When NaGa2F7 (P1) is calculated with r²SCAN, the formation energy is -2.90 eV per atom.
We ran r²SCAN on MgO: MgO with 2 B, 1 C and 2 O added, and 2 Mg removed, structure b90fb1 and found that its energy from the start is -12.40 eV.
When hexagonal Al1 Ba1 Ge1 (P-6m2, No. 187) is calculated with r²SCAN, the volume is 28.5 Å³ per atom.
When the (10-12) face of trigonal Hf1 I6 K2 (P-3, No. 147) is calculated with rev-vdW-DF2 (remark: perhaps lowered by a distortion), the surface energy is 0.12 J/m².
We ran r²SCAN on orthorhombic Ge1 Nb3 Si2 V2 (Cmcm, No. 63) and found that its density is 7.08 g/cm³, its energy above competing phases is 16 meV/atom, its cohesive energy is 5.87 eV/atom and its states at Fermi level is 0.57 per eV per atom.
When a crystal of WSe₂ with niobium doping of 10^20.6 per cm³, thermally annealed at 425 °C following 1100 °C growth at anion share 0.3 under hydrogen at 10^−3.5 bar is calculated with our DFT code (r²SCAN), the log10 of the holes per cm³ is 20.60, the acceptor level is 0.0823 eV, the log10 of the solubility per cm³ is 21.08 and the supersaturation is -0.328 eV.
We ran r²SCAN on trigonal La1 Na1 (P-3m1, No. 164) and found that its formation energy is 0.04 eV per atom.
We ran HSE on hexagonal As2 Hg1 O3 (P6/mmm, No. 191) and found that its calculated band gap is 1.61 eV.
We ran r²SCAN+rVV10 on monoclinic K₂Si₄O₉ (potassium tetrasilicate) (C2, No. 5) and found that its volume is 15.7 Å³ per atom. Experiment gives K2Si4O9 (P63/m) a volume of 12.00 Å³/atom (diffraction).
We ran HSE on monoclinic K1 La1 Se4 Si1 (P2₁, No. 4) and found that its calculated band gap is 2.99 eV.
We ran DD-r²SCANH with spin-orbit coupling on α-hafnium nitride bromide and found that its calculated band gap is 3.93 eV.
When spinel MgRh₂O₄ (ion: Mg, by: vacancy, directions: 1) is calculated with r²SCAN (on a learned potential's structures, which DFT didn't relax again where its forces were small, with any size correction from that potential's own relaxations), the migration barrier for Mg by vacancies is 0.41 eV.
When orthorhombic As1 Be4 Ga1 Te4 (Imm2, No. 44) is calculated with r²SCAN+rVV10, the magnetic moment is 0.00 μB per atom.
We ran r²SCAN on orthorhombic Al1 In1 O3 (Pnma, No. 62) and found that its volume is 9.8 Å³ per atom.
When Ag on 3-plane BeTe on GaAs(110) is calculated with our DFT code (r²SCAN), the electron barrier is 0.868 eV.
We ran r²SCAN ΔSCF with a full core hole on the F–Si(μ-O)Si–H surface dimer (strain ε = −1%) and found that its O 1s shift is -0.69 eV and its Si 2p shift of the left atom is 1.83 eV.
We ran r²SCAN+rVV10 on trigonal Sc₂O₂S (scandium oxysulfide) (P-3m1, No. 164) and found that its formation energy is -3.39 eV per atom. As measured, Sc2O2S (hexagonal, P63/mmc) has a formation enthalpy of -1828 kJ/mol (298 K).
When linzhiite (iron disilicide) is calculated with r²SCAN, the formation energy is -0.21 eV per atom. As measured, it has a formation enthalpy of -77.8 kJ/mol (tetragonal).
When As in Si(001) at +4% strain under Ga at Δμ = −1.1 eV is calculated with r²SCAN, the surface energy is 1.39 J/m², the mean surface stress is 0.0354 N/m, the distance to a phase boundary is 0.64 eV and the segregation energy is -1.44 eV.
When orthorhombic Si2 Y1 Zr1 (Pmmn, No. 59) is calculated with r²SCAN, the density is 5.01 g/cm³, the energy above competing phases is 60 meV/atom, the cohesive energy is 5.67 eV/atom and the states at Fermi level is 0.47 per eV per atom.
When orthorhombic TiP₂ (titanium diphosphide) (Cmc2₁, No. 36) is calculated with r²SCAN, the volume is 15.9 Å³ per atom.
We ran our DFT code (LDA) on ⅓ Cl + ⅓ F + ⅓ N on Ge(111) at −2% strain and found that its grafting energy is 0.678 eV per site, its ionisation potential is 5.95 eV and its electron affinity is 5.95 eV.
When CuGaSe₂ with P impurities at 10^19 cm⁻³, obtained under growth conditions of T = 850 °C, anion share 1 and Cu share 1 is calculated with VASP (PBEsol with hybrid band edges), the log10 of the holes per cm³ is 18.29, the acceptor level is 0.0408 eV and the supersaturation is -0.197 eV.
We ran DD-r²SCANH with spin-orbit coupling on orthorhombic InO(OH) (indium oxyhydroxide) (Pmn2₁, No. 31) and found that its calculated band gap is 4.72 eV. Measurements on it find an optical gap of 3.7 eV (at an unstated temperature, by diffuse reflectance, on a powder).